Q: What does HISS+SOC give for TiCs<sub>2</sub>F<sub>4</sub>Cl<sub>2</sub>(010) (C2/m) (3.4 Å thick film)?
A: The calculated smallest direct gap is 5.636 eV.

When bulk Cu2SiS3 (Cc) is measured, the band gap is 2.56 eV (powder).
Q: What does HISS give for Cu<sub>2</sub>SiS<sub>3</sub>(010) (Imm2) (10.8 Å thick film)?
A: The calculated smallest direct gap is 1.814 eV.